Simulation summary

crystal & space group & system & theory & remark & result & measured \\
\hline
BaSrFeBiO6 & F-43m & (001)-plane biaxial strain: +3.6%, cell clamped out of plane & DFT-LDA & not the ground state & largest atomic spin magnetic moment 2.535 μ_B & - \\
La4Mn3Sb8 & P-4m2 & - & GGA-PBE & - & largest atomic spin magnetic moment 3.660 μ_B & - \\
MoVSe4 & P-6m2 & (0001) plane strained biaxially by -2.25% & rSCAN & - & largest atomic spin magnetic moment 1.076 μ_B & - \\
MnNb2O6 (manganese niobate) & P42/mnm & - & GGA-PBE & - & largest atomic spin magnetic moment 4.554 μ_B & - \\
Mn3FeF10 & P21/c & - & r2SCAN meta-GGA & - & largest atomic spin magnetic moment 4.580 μ_B & - \\
CsCaVF7 & Cmcm & - & PBE+U & - & largest atomic spin magnetic moment 1.010 μ_B & - \\
MgFeO2 & Pmmm & (001)-plane biaxial strain: +1%, cell clamped out of plane & GGA-PBE & - & largest atomic spin magnetic moment 3.280 μ_B; energy difference ΔE with respect to the unstrained lattice 2.093 meV per atom; average in-plane normal stress (+ tensile, − compressive) 3.404 GPa & - \\
CoVAsO6 & Cc & - & GGA-PBEsol & - & largest atomic spin magnetic moment 2.394 μ_B & - \\
FeCl2 (ferrous chloride) & C2/m & with the lattice vectors of MnCl2 & r²SCAN+rVV10 & - & largest atomic spin magnetic moment 3.610 μ_B & unstrained FeCl2 (hexagonal, R-3m): ordered moment 4.4 μB (for Fe, neutron diffraction) \\
NiVBi2O8 & Imm2 & - & PBE+U & - & largest atomic spin magnetic moment 1.790 μ_B & - \\
Mn2SeTe & P-6m2 & - & GGA-PBEsol & - & largest atomic spin magnetic moment 3.883 μ_B & - \\
Mn3Sn & P63/mmc & - & LAK & - & largest atomic spin magnetic moment 3.129 μ_B & ordered moment 3 μB (for Mn, by neutron diffraction) \\
Cr3V2Si3 & Ibam & - & GGA-PBE & - & largest atomic spin magnetic moment 0.000 μ_B & - \\
Ca3ScFeO6 & R-3c & - & r2SCAN meta-GGA & - & largest atomic spin magnetic moment 4.040 μ_B & - \\
corundum-type vanadium sesquioxide & - & spin-polarized, FM & PBE+U & doubtful: it relaxed to a cell whose proportions differ from the given one's by over 8% & largest atomic spin magnetic moment 1.889 μ_B & V2O3 (R-3c): ordered moment 1.2 μB (for V) \\
KMn3TaO9 & Pmn21 & - & r2SCAN meta-GGA & - & largest atomic spin magnetic moment 2.980 μ_B & - \\
CaFeF4 & I4/mcm & - & rSCAN & - & largest atomic spin magnetic moment 3.706 μ_B & - \\
MnZn3SeTe3 & Amm2 & under 4 GPa pressure & HSE06 hybrid DFT & - & largest atomic spin magnetic moment 4.427 μ_B & - \\
W2MnB2 & Pbam & - & GGA-PBE & - & largest atomic spin magnetic moment 1.940 μ_B & - \\
KMnPO4 & P-1 & - & PBE+U & - & largest atomic spin magnetic moment 4.620 μ_B & - \\
GdNi2Ge & P63/mmc & - & PBE+U & - & largest atomic spin magnetic moment 6.940 μ_B & - \\
MnSe (manganese selenide) & R-3m & - & GGA-PBE & - & largest atomic spin magnetic moment 4.541 μ_B & - \\
Pb2TiTaO6 & P4/mmm & - & DFT-LDA & doubtful & largest atomic spin magnetic moment 0.001 μ_B & - \\
La2TiFeO6 & Amm2 & - & GGA-PBE & - & largest atomic spin magnetic moment 3.469 μ_B & - \\
Sr2Hg3Mn7O14 & C2/m & - & r2SCAN meta-GGA & - & largest atomic spin magnetic moment 3.810 μ_B & - \\
Zr3RuFe & P63/m & - & GGA-PBE & - & largest atomic spin magnetic moment 0.000 μ_B & - \\
TiNbI8 & C2 & - & PBE+D3(BJ) & - & largest atomic spin magnetic moment 0.701 μ_B & - \\
siderite (FeCO3) & R-3c & - & GGA-PBEsol & not the ground state & largest atomic spin magnetic moment 3.432 μ_B & ordered moment 5 μB (calcite type, for Fe, neutron diffraction) \\
VOCl (vanadium(III) oxychloride) & Pmmn & (001)-plane biaxial strain: -2.4%, cell clamped out of plane & LAK & - & largest atomic spin magnetic moment 1.860 μ_B & unstrained VOCl (Pmmn): ordered moment 1.3 μB (for V, 2 K, neutron powder diffraction) \\
RuCoSi2 & P21 & - & GGA-PBEsol & - & largest atomic spin magnetic moment 0.555 μ_B & - \\
BaSr3Co4F16 & Cm & - & r2SCAN meta-GGA & - & largest atomic spin magnetic moment 2.770 μ_B & - \\
calcite-type manganese carbonate & - & (10-10) plane strained biaxially by -1.5% & LDA+U & - & largest atomic spin magnetic moment 4.578 μ_B & unstrained MnCO3 (calcite, R-3c): ordered moment 5 μB (for Mn) \\